First-principles data

rev-vdW-DF2 gives V$_{2}$C (I4/mcm, no. 140) a density of states within about 0.2 eV of the Fermi energy of 0.481 states/eV per atom.

HSE06 predicts that Y$_{2}$SrH$_{8}$ (P4/mmm, no. 123) has a heat of formation of -0.5 eV atom⁻¹.

GW (G0W0 from HSE06) gives MoBi$_{2}$O$_{6}$ (I$\bar{4}$2m, no. 121) a calculated band-gap energy of 4.1 eV. As measured, MoBi2O6 (aurivillius, Pca21) has a band gap of 2.7 eV.

r²SCAN predicts that V$_{4}$C$_{2}$InSn (P$\bar{6}$m2, no. 187) (constrained to the V$_{4}$C$_{2}$SnGe lattice) has a density of states within about 0.2 eV of the Fermi energy of 0.606 states/eV per atom, an arithmetic mean of the Voigt and Reuss shear moduli of 103.8 GPa, a Young's modulus (Voigt–Reuss–Hill average) of 266.2 GPa, a second-order elastic constant C$_{11}$ of 295.0 GPa, a second-order elastic constant C$_{12}$ of 101.4 GPa and a second-order elastic constant C$_{13}$ of 186.4 GPa.

r²SCAN-L gives Ni$_{3}$GeS$_{4}$ (Pc, no. 7) (remark: doubtful: it includes the strain energy of another functional's geometry) an E − E(I$\bar{4}$2m ordering) of 21.98 meV/atom.

r²SCAN predicts that Cu2CdSnSe4 (Aem2) has a volume per atom of 25 A^3/atom. Measurements on Cu2CdSnSe4 (I-42m) find a volume of 24.26 Å³/atom (diffraction).

SevenNet-0 (machine-learned potential) gives Al$_{4}$In$_{3}$As$_{4}$Sb$_{3}$ (R3m, no. 160) a second-order elastic constant C$_{44}$ of 15.17 GPa, an isotropic Poisson ratio (VRH) of 0.334, a Vickers hardness (empirical model) of 2.722 GPa, a polycrystalline longitudinal sound velocity of 3.967 km/s, a transverse elastic wave velocity in the polycrystal of 1.982 km/s and a θ$_{D}$ from elastic constants of 215.8 K.

PBEsol gives AlCo$_{8}$Nb$_{2}$Ta (R3m, no. 160) ([0001] axis strained uniaxially by +0.5%) a density of states within about 0.4 eV of the Fermi energy of 1.336 states/eV per atom, a maximum site-projected spin moment of 0.002 μ_B, a strain energy of 0.294 meV/atom and an axial stress under uniaxial loading (tensile positive) of 1.658 GPa.

PBEsol+D3+SOC gives cyclohexaselenium (Se) (under an applied pressure of 4.5 GPa) (remark: doubtful) a harmonic average of the effective mass of holes over crystal directions of 1.858 mₑ. Measurements on Se (trigonal, P3121) at ambient pressure find a hole mass of 1.4 m_e (density-of-states).

HSE03+SOC predicts that Pt (R-3m) has a calculated band-gap energy of 0.0 eV. In experiments on Pt (Fm-3m), the band gap is 0 eV (a metal, no gap).

HSE06 predicts that LiSrAs (P6$_{3}$/mmc, no. 194) has a calculated lowest direct bandgap of 1.936 eV.

PBEsol gives TiNbRu3Al3 (Pmm2) a volume per atom of 15 A^3/atom.

HSE03 gives Al$_{3}$CuIr$_{4}$ (Pmmm, no. 47) a calculated band-gap energy of 0.0 eV.

HSE06+D3 gives ordered InTe$_{0.5}$Se$_{0.25}$S$_{0.25}$ (R3m, no. 160) (biaxial ε$_{∥}$ = +0.75%, (0001) plane) a volume per atom of 32 A^3/atom.

r²SCAN-L gives Y$_{2}$SrS$_{3}$ (P$\bar{3}$m1, no. 164) (P$\bar{3}$m1 atomic arrangement with 17% mixed pairs) (remark: doubtful: it includes the strain energy of another functional's geometry) a heat of formation of -2.2 eV atom⁻¹.

HSE06+D3 gives beta-acetonitrile (C$_{2}$H$_{3}$N) (Cmc2$_{1}$, no. 36) a longest N–neighbour distance in the first coordination sphere of 1.155 Å.

HSE12s predicts that La2ScAlO6 (R-3) has a strong-absorption onset (α = 10 μm⁻¹) of 6.546 eV, a reflectance at 589 nm of 11.79 %, a refractive index at 589 nm of 2.046, a 589 nm extinction coefficient of 0.000, a refractive index at 193 nm of 2.787 and a 193 nm extinction coefficient of 0.052.

M05-2X gives AuVF6 (R-3) (+1% uniaxial strain along [0001]) a calculated band-gap energy of 5.1 eV.

SCAN predicts that In$_{2}$CaO$_{4}$ (I4/mmm, no. 139) (remark: doubtful: it includes the strain energy of another functional's geometry) has a heat of formation of -2.1 eV atom⁻¹.

r²SCAN gives ordered Ge$_{2.5}$Si$_{2.5}$C$_{2}$ (R3m, no. 160) (under an applied pressure of 6 GPa) a volume per atom of 14 A^3/atom.

PBEsol predicts that NbSc$_{2}$LiO$_{6}$ (P2$_{1}$/c, no. 14) has a heat of formation of -3.1 eV atom⁻¹.

PBEsol gives AgBa$_{2}$LiP$_{2}$ (P$\bar{6}$m2, no. 187) a volume per atom of 25 A^3/atom.

r²SCAN predicts that YbLiS$_{2}$ (R$\bar{3}$m, no. 166) (remark: 4f levels left out) has a calculated band-gap energy of 2.5 eV.

r²SCAN gives PbSnZr$_{6}$ (Pm$\bar{3}$, no. 200) a density ρ of 8.003 g/cc, a mean NN distance of 2.901 Å, an a-axis length of 5.659 Å and an average distance from the Zr site to its 14 nearest neighbors of 3.288 Å.

RS-DDH predicts that ordered AlP$_{0.25}$As$_{0.25}$Sb$_{0.5}$ (Cm, no. 8) ([001] axis strained uniaxially by +1.5%) has a calculated band-gap energy of 1.4 eV.

PET-OMAD-S (machine-learned potential) gives ordered Ba$_{0.25}$Ca$_{0.75}$Se (I4/mmm, no. 139) an arithmetic mean of the Voigt and Reuss shear moduli of 28.05 GPa, a Young's modulus (Voigt–Reuss–Hill average) of 70.16 GPa, a highest Gamma-point phonon wavenumber of the calculated cell of 214.4 cm^-1, an E − E(P4/mmm ordering) of 5.021 meV/atom, an isotropic Poisson ratio (VRH) of 0.251 and a polycrystalline longitudinal sound velocity of 4.469 km/s.

SevenNet-l3i5 (machine-learned potential) gives Mo2WCo5Ni4 (Pmm2) an arithmetic mean of the Voigt and Reuss shear moduli of 103.8 GPa, a Young's modulus (Voigt–Reuss–Hill average) of 276.5 GPa, an isotropic Poisson ratio (VRH) of 0.332, a polycrystalline longitudinal sound velocity of 6.220 km/s, a transverse elastic wave velocity in the polycrystal of 3.121 km/s and a θ$_{D}$ from elastic constants of 458.4 K.

PBEsol+D3(BJ) predicts that Na$_{3}$SbO$_{4}$ (I$\bar{4}$3m, no. 217) has a volume per atom of 13 A^3/atom. As measured, Na3SbO4 (P2/c) has a volume of 12.21 Å³/atom (diffraction).

r²SCAN+rVV10 gives Fe$_{3}$Cr$_{5}$Mn$_{3}$Si$_{5}$ (R3m, no. 160) (biaxial ε$_{∥}$ = +1.5%, (0001) plane) (remark: doubtful) a magnetization M of 1.4 μ_B/atom.

MGGAC predicts that C$_{4}$H$_{10}$N$_{4}$O$_{2}$ (P2$_{1}$/c, no. 14) has a calculated lowest direct bandgap of 5.165 eV.

HSE06 gives ordered MnP$_{0.25}$As$_{0.75}$ (Pm, no. 6) ([001] axis strained uniaxially by +2.4%) a calculated band-gap energy of 0.0 eV.

r²SCAN+D3(BJ) predicts that C$_{3}$H$_{6}$N$_{8}$ (P$\bar{1}$, no. 2) (under an applied pressure of 0.5 GPa) (remark: doubtful: two programs disagree under rVV10) has a unit-cell edge length b of 6.931 Å.